{"formula": "zinc-blende Si0.5Ge0.5", "sg": "F-43m, No. 216", "xc": "PBEsol", "VRH shear modulus G [GPa]": 57.49, "Young's modulus (Voigt–Reuss–Hill average) [GPa]": 139.5, "total-energy difference E − E_P3m1 [meV per atom]": -0.70, "isotropic Poisson ratio (VRH)": 0.213, "Vickers hardness H_V from an empirical formula [GPa]": 8.681}
{"formula": "monoclinic NaTlSb2Te4", "sg": "C2/m, No. 12", "xc": "PET-OMAD-S (machine-learned potential)", "VRH shear modulus G [GPa]": 17.08, "Young's modulus (Voigt–Reuss–Hill average) [GPa]": 43.46, "isotropic Poisson ratio (VRH)": 0.272, "polycrystalline longitudinal elastic wave velocity v_l [km/s]": 2.914, "aggregate shear-wave velocity V_S [km/s]": 1.630, "elastic-constant Debye temperature T_D [K]": 170.7}
{"formula": "trigonal Fe3Co2Ni", "sg": "P-3m1, No. 164", "xc": "MACE-MPA-0 (machine-learned potential)", "VRH shear modulus G [GPa]": 77.84, "Young's modulus (Voigt–Reuss–Hill average) [GPa]": 205.6, "elastic constant C11 [GPa]": 337.4, "elastic constant C12 [GPa]": 134.3, "elastic constant C13 [GPa]": 99.49, "elastic constant C33 [GPa]": 377.4}
{"formula": "rhombohedral AlBi2FeO6", "sg": "R3, No. 146", "xc": "PET-OMat-S (machine-learned potential)", "VRH shear modulus G [GPa]": 55.04, "Young's modulus (Voigt–Reuss–Hill average) [GPa]": 142.5, "elastic constant C11 [GPa]": 243.3, "elastic constant C12 [GPa]": 115.8, "elastic constant C13 [GPa]": 46.70, "elastic constant C33 [GPa]": 171.8}
{"formula": "rhombohedral TaNb6N7", "sg": "R-3m, No. 166", "xc": "PET-MAD-S 1.6 (machine-learned potential)", "VRH shear modulus G [GPa]": 79.09, "Young's modulus (Voigt–Reuss–Hill average) [GPa]": 214.6, "elastic constant C11 [GPa]": 347.9, "elastic constant C12 [GPa]": 169.3, "elastic constant C13 [GPa]": 222.2, "elastic constant C33 [GPa]": 320.1}
{"formula": "monoclinic ordered IrSi0.25Ge0.75", "sg": "Cm, No. 8", "xc": "MACE-MPA-0 (machine-learned potential)", "VRH shear modulus G [GPa]": 72.39, "Young's modulus (Voigt–Reuss–Hill average) [GPa]": 190.0}
{"formula": "tetragonal Ba2ZrHfO6", "sg": "P4/mmm, No. 123", "xc": "PBE", "VRH shear modulus G [GPa]": 97.30, "Young's modulus (Voigt–Reuss–Hill average) [GPa]": 241.2, "elastic constant C11 [GPa]": 301.6, "elastic constant C12 [GPa]": 80.66, "elastic constant C13 [GPa]": 80.64}
{"formula": "tetragonal ordered Ge2.5Si0.5N4", "sg": "I-4, No. 82", "xc": "PET-OMAD-S (machine-learned potential)", "VRH shear modulus G [GPa]": 102.1, "Young's modulus (Voigt–Reuss–Hill average) [GPa]": 261.6, "elastic constant C11 [GPa]": 275.1, "elastic constant C12 [GPa]": 159.3, "elastic constant C13 [GPa]": 161.9, "elastic constant C33 [GPa]": 276.8}
{"formula": "Ba2LaTaO6", "sg": "Fm-3m", "xc": "PET-MAD-S 1.6 (machine-learned potential)", "VRH shear modulus G [GPa]": 51.83, "Young's modulus (Voigt–Reuss–Hill average) [GPa]": 136.5, "elastic constant C11 [GPa]": 257.4, "elastic constant C12 [GPa]": 57.17, "elastic constant C44 [GPa]": 32.26, "isotropic Poisson ratio (VRH)": 0.316}
{"formula": "RuCoAl2", "sg": "P4/mmm", "xc": "MACE-MPA-0 (machine-learned potential)", "VRH shear modulus G [GPa]": 116.0, "Young's modulus (Voigt–Reuss–Hill average) [GPa]": 287.8, "elastic constant C11 [GPa]": 321.8, "elastic constant C12 [GPa]": 120.0, "elastic constant C13 [GPa]": 107.3, "elastic constant C33 [GPa]": 348.6}
{"formula": "cubic BP", "sg": "F-43m, No. 216", "case": "on the lattice of BAs", "measured": "unstrained BP (F-43m): shear modulus 136 GPa, Young's modulus 362 GPa (polycrystal, nanoindentation), C12 100 GPa (293 K); unstrained BP (zincblende, F-43m): C11 315 GPa, C44 160 GPa (298 K, Brillouin scattering)", "xc": "PBE", "VRH shear modulus G [GPa]": 118.8, "Young's modulus (Voigt–Reuss–Hill average) [GPa]": 233.1, "elastic constant C11 [GPa]": 224.8, "elastic constant C12 [GPa]": 0.02, "elastic constant C44 [GPa]": 123.2}
{"formula": "perovskite KMgF3", "measured": "shear modulus 48.9 GPa (298 K, ultrasonic pulse superposition), C11 138 GPa, C12 44.1 GPa (298 K, ultrasonic pulse superposition), C44 49.83 GPa, Poisson's ratio 0.233 (perovskite, single crystal, 293 K, Hill average of single-crystal constants, ultrasonic pulse)", "xc": "PET-MAD-S 1.6 (machine-learned potential)", "VRH shear modulus G [GPa]": 53.36, "Young's modulus (Voigt–Reuss–Hill average) [GPa]": 131.3, "elastic constant C11 [GPa]": 157.7, "elastic constant C12 [GPa]": 42.88, "elastic constant C44 [GPa]": 50.82, "isotropic Poisson ratio (VRH)": 0.230}
{"formula": "rhombohedral Cd5Be2S7", "sg": "R3m, No. 160", "xc": "PET-OMat-S (machine-learned potential)", "VRH shear modulus G [GPa]": 17.32, "Young's modulus (Voigt–Reuss–Hill average) [GPa]": 47.23, "elastic constant C11 [GPa]": 72.12, "elastic constant C12 [GPa]": 46.93, "elastic constant C13 [GPa]": 41.99, "elastic constant C33 [GPa]": 125.2}
{"formula": "2H-MoTe2", "sg": "P63/mmc, No. 194", "case": "at 1 GPa", "xc": "rev-vdW-DF2", "VRH shear modulus G [GPa]": 35.97, "Young's modulus (Voigt–Reuss–Hill average) [GPa]": 86.67, "elastic constant C11 [GPa]": 133.4, "elastic constant C12 [GPa]": 34.72, "elastic constant C13 [GPa]": 17.93}
{"formula": "monoclinic ZrSi3C2Ge2", "sg": "Pm, No. 6", "xc": "PET-OMat-S (machine-learned potential)", "VRH shear modulus G [GPa]": 62.98, "Young's modulus (Voigt–Reuss–Hill average) [GPa]": 159.7}
{"formula": "TaMo5", "sg": "P2/m", "xc": "EAM (force field)", "VRH shear modulus G [GPa]": 114.1, "Young's modulus (Voigt–Reuss–Hill average) [GPa]": 297.9}
{"formula": "tetragonal TaMoC2", "sg": "P4/mmm, No. 123", "case": "on the lattice of ZrTaC2", "xc": "SevenNet-0 (machine-learned potential)", "VRH shear modulus G [GPa]": 36.13, "Young's modulus (Voigt–Reuss–Hill average) [GPa]": 102.2, "elastic constant C11 [GPa]": 260.0, "elastic constant C12 [GPa]": 191.2, "elastic constant C13 [GPa]": 167.4, "elastic constant C33 [GPa]": 229.1}
{"formula": "cubic BaSrHf2O6", "sg": "Fm-3m, No. 225", "xc": "SevenNet-0 (machine-learned potential)", "VRH shear modulus G [GPa]": 98.19, "Young's modulus (Voigt–Reuss–Hill average) [GPa]": 245.9, "elastic constant C11 [GPa]": 322.1, "elastic constant C12 [GPa]": 86.96, "elastic constant C44 [GPa]": 87.03, "isotropic Poisson ratio (VRH)": 0.252}
{"formula": "tetragonal Ni2PtPd", "sg": "P4/mmm, No. 123", "xc": "EAM (force field)", "VRH shear modulus G [GPa]": 55.54, "Young's modulus (Voigt–Reuss–Hill average) [GPa]": 151.4, "elastic constant C11 [GPa]": 268.3, "elastic constant C12 [GPa]": 122.6, "elastic constant C13 [GPa]": 165.4, "elastic constant C33 [GPa]": 214.6}
{"formula": "cubic IrInBi", "sg": "F-43m, No. 216", "xc": "PET-MAD-S 1.6 (machine-learned potential)", "VRH shear modulus G [GPa]": 32.80, "Young's modulus (Voigt–Reuss–Hill average) [GPa]": 88.68, "elastic constant C11 [GPa]": 148.3, "elastic constant C12 [GPa]": 75.37, "elastic constant C44 [GPa]": 30.55, "isotropic Poisson ratio (VRH)": 0.352}
{"formula": "tetragonal Ag2MgGeS4", "sg": "I-4, No. 82", "xc": "PET-MAD-S 1.6 (machine-learned potential)", "VRH shear modulus G [GPa]": 14.93, "Young's modulus (Voigt–Reuss–Hill average) [GPa]": 41.06, "elastic constant C11 [GPa]": 67.84, "elastic constant C12 [GPa]": 49.26, "elastic constant C13 [GPa]": 48.19, "elastic constant C33 [GPa]": 64.17}
{"formula": "SnSi7C8", "sg": "P3m1", "xc": "PET-OMat-S (machine-learned potential)", "VRH shear modulus G [GPa]": 150.4, "Young's modulus (Voigt–Reuss–Hill average) [GPa]": 357.1, "elastic constant C11 [GPa]": 415.3, "elastic constant C12 [GPa]": 86.18, "elastic constant C13 [GPa]": 57.93, "elastic constant C33 [GPa]": 476.8}
{"formula": "tetragonal Sr2RuNbO6", "sg": "P4/mmm, No. 123", "xc": "MACE-MPA-0 (machine-learned potential)", "VRH shear modulus G [GPa]": 64.61, "Young's modulus (Voigt–Reuss–Hill average) [GPa]": 169.9, "elastic constant C11 [GPa]": 270.5, "elastic constant C12 [GPa]": 101.5, "elastic constant C13 [GPa]": 102.3, "elastic constant C33 [GPa]": 228.2}
{"formula": "half-Heusler ScNiSb", "sg": "F-43m, No. 216", "xc": "PBE", "VRH shear modulus G [GPa]": 65.90, "Young's modulus (Voigt–Reuss–Hill average) [GPa]": 163.0, "elastic constant C11 [GPa]": 194.2, "elastic constant C12 [GPa]": 57.77, "elastic constant C44 [GPa]": 64.41}